Simulation summary

With r2SCAN50, we obtain for a Va_Ag^× center (4-fold site) in Ag2CoAlF7 in No. 74 (44-site supercell) (remark: doubtful) a computed largest energy gap near the Fermi level of 4.289 eV.

With HSE06 hybrid DFT, we obtain for a two-dimensional (2D) nanosheet of Hf$_{2}$SnS$_{5}$Se a computed largest energy gap near the Fermi level of 1.614 eV and a computed E$_{gap}$ (HOMO-LUMO) of 1.614 eV.

Calculations on Pt$_{3}$SnSeS$_{7}$ in #8 with M08-HX yield a computed largest energy gap near the Fermi level of 3.145 eV and a computed E$_{gap}$ (HOMO-LUMO) of 3.145 eV.

With r2SCAN meta-GGA, we obtain for Sb substituting for Ge in Ag2GeSSe2 in Cmc21 (1 in 6) a computed largest energy gap near the Fermi level of 0.705 eV and a computed E$_{gap}$ (HOMO-LUMO) of 0.000 eV.

With DFT (PBEsol), we obtain for a substitutional Pb impurity at the Bi site in a sheet of magnesium bismuth telluride (MgBi$_{2}$Te$_{4}$) (on 1 of 8 sublattice sites) a computed largest energy gap near the Fermi level of 1.015 eV and a computed E$_{gap}$ (HOMO-LUMO) of 0.000 eV.

Calculations on cadmium zinc oxide (CdZn$_{6}$O$_{7}$) in #44 with mTASK yield a computed largest energy gap near the Fermi level of 1.675 eV and a computed E$_{gap}$ (HOMO-LUMO) of 1.675 eV.

Calculations on Te substituting for Cl (site 1 of 2) in Cs4AuHCl2 in P2/m (1 in 8) with r2SCAN meta-GGA yield a computed largest energy gap near the Fermi level of 2.315 eV and a computed E$_{gap}$ (HOMO-LUMO) of 0.271 eV.

Calculations on neutral antisite As on the Se sublattice in a sheet of Te$_{2}$As$_{2}$Se (60 atoms/cell) with HSE06 hybrid DFT (remark: doubtful: the k-mesh, or the interpolation on it, may be too coarse) yield a computed largest energy gap near the Fermi level of 1.061 eV.

With r2SCAN meta-GGA, we obtain for the neutral Se self-interstitial in Mg$_{2}$Pb$_{2}$Se$_{3}$Te in #1 (32 atoms/cell) a computed largest energy gap near the Fermi level of 1.575 eV and a computed E$_{gap}$ (HOMO-LUMO) of 1.575 eV.

Calculations on a substitutional C impurity at the N site (next to 3 Mg and 3 Mo) in magnesium zinc molybdenum nitride (MgZnMo$_{2}$N$_{4}$) in #164 (on 1 of 16 sublattice sites) with optB88-vdW yield a computed largest energy gap near the Fermi level of 0.466 eV and a computed E$_{gap}$ (HOMO-LUMO) of 0.000 eV.

With HSE06 hybrid DFT, we obtain for zero-dimensional perovskite Cs$_{4}$PbBr$_{6}$ a computed largest energy gap near the Fermi level of 4.772 eV and a computed E$_{gap}$ (HOMO-LUMO) of 4.772 eV. Experiment gives it an optical gap of 3.6 eV (powder, 295 K, diffuse reflectance).

Calculations on CsHS$_{2}$O$_{7}$ in #2 with N12-SX yield a computed largest energy gap near the Fermi level of 7.646 eV and a computed E$_{gap}$ (HOMO-LUMO) of 7.646 eV.

With r2SCAN+D4, we obtain for a substitutional Sb impurity at the Zn site in CdZnSi$_{2}$P$_{4}$ in #82 (on 1 of 5 sublattice sites) a computed largest energy gap near the Fermi level of 0.630 eV and a computed E$_{gap}$ (HOMO-LUMO) of 0.000 eV.

With HSE06 hybrid DFT, we obtain for a neutral Zn-on-Cd antisite (site 2 of 3) in MgCd3Zn2O6 in Pm (24-atom cell) a computed largest energy gap near the Fermi level of 1.780 eV and a computed E$_{gap}$ (HOMO-LUMO) of 1.780 eV.

Calculations on a neutral B vacancy (site 2 of 3) in ScAl2B3N6 in Cm (36-atom cell) with HSE12 (remark: doubtful) yield a computed largest energy gap near the Fermi level of 2.679 eV.

Calculations on strontium lutetium bismuth oxide (Sr$_{2}$LuBiO$_{6}$) in #12 with HSE06 hybrid DFT yield a computed largest energy gap near the Fermi level of 3.571 eV and a computed E$_{gap}$ (HOMO-LUMO) of 3.571 eV.

With sX-LDA, we obtain for a neutral Se vacancy in Zn3SSeTe in Imm2 (30-atom cell) a computed largest energy gap near the Fermi level of 1.867 eV and a computed E$_{gap}$ (HOMO-LUMO) of 1.867 eV.

With HSE06 hybrid DFT, we obtain for a neutral vacant Ga site (site 2 of 3) in indium gallium aluminum antimonide (InGa$_{3}$Al$_{2}$Sb$_{6}$) in #5 (36 atoms/cell) a computed largest energy gap near the Fermi level of 0.702 eV and a computed E$_{gap}$ (HOMO-LUMO) of 0.000 eV.

Calculations on a substitutional N impurity at the O site in potassium iron oxide (K$_{3}$FeO$_{2}$) in #92 (on 1 of 8 sublattice sites) with HSE06 hybrid DFT (remark: doubtful) yield a computed largest energy gap near the Fermi level of 1.528 eV.

With HSE06 hybrid DFT, we obtain for a substitutional N impurity at the P site in IrPTe in #61 (on 1 of 8 sublattice sites) a computed largest energy gap near the Fermi level of 1.334 eV and a computed E$_{gap}$ (HOMO-LUMO) of 1.334 eV.

With N12-SX, we obtain for a substitutional Cd impurity at the Na site (site 1 of 2) in sodium thallium iodide (Na$_{4}$TlI$_{5}$) in #71 (on 1 of 12 sublattice sites) a computed largest energy gap near the Fermi level of 1.551 eV, a computed E$_{gap}$ (HOMO-LUMO) of 0.789 eV, a total magnetic moment per cell of 1 Bohr magnetons and a largest on-site spin moment of 0.337 Bohr magnetons.

With DFT-LDA, we obtain for Sn substituting for Pb (site 3 of 4) in MgPb7Se8 in P-1 (1 in 14) a computed largest energy gap near the Fermi level of 0.391 eV and a computed E$_{gap}$ (HOMO-LUMO) of 0.391 eV.

Calculations on a neutral vacant Zn site (site 1 of 2) in magnesium zinc oxide (MgZnO$_{2}$) in #21 (24 atoms/cell) with HSE06 hybrid DFT yield a computed largest energy gap near the Fermi level of 1.533 eV, a computed E$_{gap}$ (HOMO-LUMO) of 1.533 eV, a total magnetic moment per cell of 2 Bohr magnetons and a largest on-site spin moment of 0.477 Bohr magnetons. Experiment gives MgZnO2 (alloy, P63mc) a band gap of 4.5 eV (film).

Calculations on a substitutional Ga impurity at the B site in h-BN in #194 (3.12% Ga doping) with r2SCAN meta-GGA yield a computed largest energy gap near the Fermi level of 4.343 eV and a computed E$_{gap}$ (HOMO-LUMO) of 4.343 eV. As measured, undoped BN (hexagonal, P63/mmc) has a band gap of 5.96 eV (quasi-direct).

Calculations on a substitutional C impurity at the N site in Al$_{2}$NP in #26 (on 1 of 16 sublattice sites) with DFT (PBEsol) (remark: doubtful: the cell isn't fully relaxed) yield a computed largest energy gap near the Fermi level of 0.392 eV and a computed E$_{gap}$ (HOMO-LUMO) of 0.000 eV.

With HSE06 hybrid DFT, we obtain for a neutral Cu interstitial defect in thallium indium iodide (TlIn$_{4}$I$_{5}$) in #71 (30 atoms/cell) a computed largest energy gap near the Fermi level of 1.863 eV and a computed E$_{gap}$ (HOMO-LUMO) of 0.000 eV.

With DFT-LDA, we obtain for a substitutional Ca impurity at the K site in K$_{2}$H$_{6}$SnO$_{6}$ in #148 (on 1 of 8 sublattice sites) a computed largest energy gap near the Fermi level of 3.475 eV and a computed E$_{gap}$ (HOMO-LUMO) of 0.000 eV.

With HSE06 hybrid DFT, we obtain for AuSiAs in #1 a computed largest energy gap near the Fermi level of 0.815 eV and a computed E$_{gap}$ (HOMO-LUMO) of 0.815 eV.

With HSE12, we obtain for a neutral Al interstitial in CsH4AlO2F4 in C2/c (24-atom cell) a computed largest energy gap near the Fermi level of 3.530 eV, a computed E$_{gap}$ (HOMO-LUMO) of 2.736 eV and a total magnetic moment per cell of 1 Bohr magnetons.

With DFT-LDA, we obtain for Ca$_{2}$SeTe in #123 a computed largest energy gap near the Fermi level of 1.793 eV and a computed E$_{gap}$ (HOMO-LUMO) of 1.793 eV.

With HSE06 hybrid DFT, we obtain for double perovskite Sr$_{2}$GaTaO$_{6}$ in #225 a computed largest energy gap near the Fermi level of 5.538 eV and a computed E$_{gap}$ (HOMO-LUMO) of 5.538 eV.

With HSE06 hybrid DFT, we obtain for a substitutional In impurity at the Cd site (site 1 of 2) in Cd$_{3}$HgS$_{2}$Te$_{2}$ in #38 (on 1 of 12 sublattice sites) (remark: doubtful: the k-mesh, or the interpolation on it, may be too coarse) a computed largest energy gap near the Fermi level of 0.639 eV.